Calculated properties

- Mn2RuAuSb2 (space group P-4m2): r2SCAN meta-GGA near-Fermi-level density of states (DOS, window half-width ≈ 0.2 eV) 0.533 states/eV per atom, spin polarisation near the Fermi level 18.38 %, largest single-site spin moment (m_max) 4.057 μ_B
- CoNbPtRu (space group Pmmm): r2SCAN meta-GGA atomic volume 14.0 Å³ per atom
- Al2AuCuS4 (space group I-4), at 2 GPa: SevenNet-0+D3(BJ) (machine-learned potential) atomic volume 18.9 Å³ per atom
- AlMo4Ti (space group C2/m), +0.75% uniaxial strain along [001]: DFT (PBEsol) near-Fermi-level density of states (DOS, window half-width ≈ 0.2 eV) 0.828 states/eV per atom, energy difference ΔE with respect to the unstrained lattice 0.624 meV per atom, uniaxial stress σ (positive in tension) 1.856 GPa
- indium triiodide (InI3), 2D sheet: GLLB-SC orientationally averaged effective hole mass (harmonic average) 0.665 mₑ
- Au8BiIn2 (space group P-1), -0.8% biaxial strain in the (100) plane: OFR2 near-Fermi-level density of states (DOS, window half-width ≈ 0.4 eV) 0.322 states/eV per atom
- copper aluminum sulfide (CuAlS2) (space group P4_2/m), on the lattice of CuAlSe2: DFT (PBEsol) orientationally averaged effective hole mass (harmonic average) 1.278 mₑ, modulus of rigidity (Hill average) 6.09 GPa, Young's modulus E in the Hill approximation 13.94 GPa, c11 10.44 GPa, c12 -1.18 GPa [experimental value: unstrained CuAlS2 (I-42d): hole mass = 1.1 m_e (single crystal, heavy holes, topmost valence band V1, from exciton translation mass 1.0-1.3, exciton reflectivity analysis)]
- SSc6SiTe4 (space group C2/m): HSE06 hybrid DFT near-Fermi-level density of states (DOS, window half-width ≈ 0.4 eV) 0.393 states/eV per atom
- CoNi2PtSi4 (space group Pm): BLYP (remark: doubtful: it includes the strain energy of another functional's geometry) formation energy from the elements -0.31 eV/atom
- gamma-NOTa, +1.6% biaxial strain in the (100) plane: DFT (PBEsol) (remark: doubtful) orientationally averaged effective hole mass (harmonic average) 1.122 mₑ
- Cu2Pt (space group P-3m1): HSE06 hybrid DFT near-Fermi-level density of states (DOS, window half-width ≈ 0.2 eV) 0.250 states/eV per atom, mean carrier speed at the Fermi energy 11.40 10⁵ m/s
- C5H10CdN4O4S2 (space group P2_12_12_1), at 6 GPa: r²SCAN+D3(BJ) a-axis lattice constant 7.918 angstrom, lattice constant b 8.810 angstrom, c-axis length 13.56 angstrom, calculated density 2.575 g/cm³, mean NN distance 1.204 angstrom, min. C–1NN distance 1.082 angstrom
- Cd2Pb3S3Se2 (space group Imm2), on the lattice of Cd2Hg3S3Se2: HSE06 hybrid DFT computed lowest direct band-gap energy E_dir 0.986 eV
- AlGa4InN6 (space group R3), +2% biaxial strain in the (11-20) plane: LMBJ computed lowest direct band-gap energy E_dir 2.686 eV
- YTaN2O (space group Pmc21): r²SCAN+rVV10 (remark: doubtful) conduction-band effective mass 1.06 mₑ
- FSSm (space group P4/nmm), at 12 GPa: r2SCAN meta-GGA atomic volume 15.8 Å³ per atom [experimental value: FSSm (P4/nmm) at ambient pressure: volume = 17.29 Å³/atom (diffraction)]